B1 strontium oxide | LDA | atomic volume 16.4 Å³/atom; vs experiment: volume = 17.18 Å³/atom (diffraction)
TaNbAsP (Cm), +1.2% uniaxial strain along [010] | SevenNet-l3i5 (machine-learned potential) | atomic volume 17.0 Å³/atom
CrCoO3 (R32) | PET-OMat-S (machine-learned potential) | atomic volume 9.4 Å³/atom
Co2Ni2GeSi3 (Pm), -1.5% biaxial strain in the (001) plane | GFN1-xTB (tight binding) | atomic volume 12.8 Å³/atom